Calculated properties

compound & symmetry & case & functional & remark & formation energy [eV/atom] & expt. \\
\hline
orthorhombic Fe₄Ni₃Mn & No. 47 & - & DFT-PBEsol & doubtful & -0.04 & - \\
KO2Cl & Cmcm & - & DFT-PBEsol & - & -0.79 & - \\
tetragonal Hf₅CrCo₄ & No. 123 & - & DFT-PBEsol & - & -0.28 & - \\
tetragonal PbZnTe₂ & No. 123 & - & DFT (LDA) & doubtful: it includes the strain energy of another functional's geometry & 0.09 & - \\
As4TeO7 & P-1 & - & r2SCAN+D3(BJ) & - & -1.04 & - \\
tetragonal Co₅AgCu & No. 107 & - & DFT-PBEsol & - & 0.21 & - \\
Cr4AuGeC2 & P-6m2 & - & DFT-PBEsol & - & -0.10 & - \\
cubic AlYAu₂ & No. 225 & - & DFT (r2SCAN) & - & -0.77 & - \\
triclinic CuAgCdSiSe₂Te₂ & No. 1 & - & DFT (r2SCAN) & - & -0.33 & - \\
rhombohedral W₂NiAl₃ & No. 166 & - & OFR2 & doubtful: it includes the strain energy of another functional's geometry & -0.27 & - \\
monoclinic ScBN₂ & No. 11 & - & SOGGA & doubtful: it includes the strain energy of another functional's geometry & -0.59 & - \\
hexagonal Hf₄Si₂AsS & No. 187 & - & DFT (LDA) & - & -1.01 & - \\
hexagonal Pt₅Ag & No. 189 & - & optB88-vdW & - & 0.08 & - \\
Ta2Ni3PdAu2 & Ibam & Ibam order with 50% unlike pairs & vdW-DF2 & doubtful: it includes the strain energy of another functional's geometry & -0.02 & - \\
rhombohedral VSi₃C₄ & No. 160 & - & SevenNet-l3i5 (machine-learned potential) & - & -0.11 & - \\
NbPt5Cu2 & I4/mmm & - & WC & doubtful: it includes the strain energy of another functional's geometry & -0.43 & - \\
hexagonal TaMoC₂ & No. 187 & - & MACE-MPA-0 (machine-learned potential) & - & -0.20 & - \\
monoclinic Cu₂CdSiSSe₃ & No. 8 & - & TPSS & doubtful: it includes the strain energy of another functional's geometry & -0.36 & - \\
tetragonal TaTiV₂Pd₁₂ & No. 139 & - & MACE-MPA-0 (machine-learned potential) & - & -0.39 & - \\
hexagonal LaAuSn & No. 186 & - & DFT-PBEsol & - & -0.90 & - \\
cubic Mo₂IrNiSi₂ & No. 216 & - & PET-OMat-S (machine-learned potential) & - & -0.09 & - \\
hexagonal Cu₂InGaO₄ & No. 187 & - & DFT-PBEsol & - & -1.22 & - \\
orthorhombic La₂AlSi₂ & No. 71 & - & GAM & - & -0.45 & - \\
cotunnite-type SnCl2 & Pnma & started as P21/c & LAK & doubtful: it includes the strain energy of another functional's geometry & -1.25 & formation enthalpy = -325 kJ/mol (298 K) \\
TiFe2B4 & Immm & - & DFT-PBEsol & - & -0.68 & - \\
tetragonal AgLiIn₂Te₄ & No. 82 & - & hybrid DFT (HSE06) & doubtful: it includes the strain energy of another functional's geometry & -0.59 & - \\
tetragonal K₃AlF₆ & No. 139 & - & rSCAN & doubtful: it includes the strain energy of another functional's geometry & -3.33 & K3AlF6 (I41/a): formation enthalpy = -3330 kJ/mol (298 K, thermochemical tables) \\
Mg4Rh2PtAu & R-3m & - & DFT (r2SCAN) & - & -0.68 & - \\
Cd3Sn2Se2Te3 & C2/m & - & DFT (r2SCAN) & - & -0.42 & - \\
triclinic Ta₃Au₃Zn₃Al₂Ga & No. 2 & - & DFT-PBEsol & - & -0.20 & - \\
tetragonal Ti₄PdCu & No. 97 & - & AM05 & doubtful: it includes the strain energy of another functional's geometry & -0.16 & - \\
monoclinic HfTiSiGe & No. 11 & - & optB88-vdW & - & -0.63 & - \\